DFT results

Calculations on Ba2Ag4Sn3Ge (Amm2) with GGA-PBEsol yield a volume of 25.0 A^3/atom. Calculations on Ba3Ti2O7 (I4/mmm) with r2SCAN meta-GGA yield a volume of 14.3 A^3/atom. Calculations on VMo2 (Cmcm) with GGA-PBEsol yield a volume of 14.5 A^3/atom. With r²SCAN+rVV10, we obtain for As (P21/c) a volume of 23.6 A^3/atom. In experiments on As (R-3m), the volume is 21.53 Å³/atom (diffraction). With PET-MAD-S 1.6 (machine-learned potential), we obtain for Tl4STe (P-1) a volume of 33.9 A^3/atom. With HISS, we obtain for Ti3SiGe5 (C2) a volume of 15.1 A^3/atom. With r2SCAN meta-GGA, we obtain for NbMo3As6 (Cm) a volume of 17.8 A^3/atom. Calculations on NbWMo2C2 (P21) with SevenNet-l3i5 (machine-learned potential) yield a volume of 13.0 A^3/atom.